{"compound": "Ba2H6CoO6", "space_group": "P21/c", "system": "+3.6% biaxial strain in the (010) plane", "method": "SevenNet-l3i5 (machine-learned potential)", "volume [Å³/atom]": 11.7, "experiment": "unstrained Ba2H6CoO6 (P21/c): volume = 10.73 Å³/atom (298 K, diffraction)"}
{"compound": "cubic SnTiO3", "space_group": "Pm-3m", "method": "MACE-MPA-0 (machine-learned potential)", "volume [Å³/atom]": 12.3}